Computed values

Formula, Symmetry, System, Method, Remark, Result, measured
zircon-type LuVO4, I41/amd, +1% uniaxial strain along [110], GGA-PBEsol, doubtful, harmonic mean of the directional hole effective masses 6.831 m_0, -
CoAg, "R-3m, #166", -, GGA-PBEsol, -, magnetization M 0.9 μB per atom, -
verbeekite (PdSe2), -, -, r2SCAN+D3(BJ), -, elastic Debye temperature θD 260.3 K, -
C3ClN, "P21/m, #11", -, HSE06+D3, -, smallest first-neighbour distance of carbon 1.160 Å; maximum first-shell bond length around carbon 1.357 Å, -
Hf2RuGe, "P21/m, #11", -, vdW-DF3-opt1, -, calculated E_gap 0.0 eV, -
CrAs2, "P63/mmc, #194", -, r²SCAN, -, density 6.500 g/cm³; average nearest-neighbour interatomic distance 2.404 Å; a-axis lattice constant 3.364 Å; c-axis length 10.53 Å; mean first-shell distance at the As site 2.404 Å, -
Ag, "Im-3m, #229", -, r²SCAN, -, V/N 17 Å³/atom, Ag (Fm-3m): volume = 17.06 Å³/atom (diffraction)
La4AgZn2Al, "C2/m, #12", R-3m order, GGA-PBEsol, -, a-axis lattice constant 9.126 Å; b lattice parameter 5.258 Å; c-axis length 9.139 Å; density 6.603 g/cm³; average nearest-neighbour interatomic distance 3.194 Å, -